DFT results

[r²SCAN] tetragonal La2O2Se (lanthanum oxyselenide) (space group I4/mmm), +0.5% (001) biaxial strain: volume = 20.8 Å³/atom [lab value: unstrained La2O2Se (P-3m1): volume 20.44 Å³/atom (diffraction)]
[MACE-MPA-0 (machine-learned potential)] trigonal BaSrCa2O2S2 (space group P3m1): shear modulus (Hill average) = 19.26 GPa, Young's modulus (Hill average) = 50.63 GPa, elastic constant C11 = 70.29 GPa, elastic constant C12 = 32.59 GPa, elastic constant C13 = 34.61 GPa, elastic constant C33 = 65.67 GPa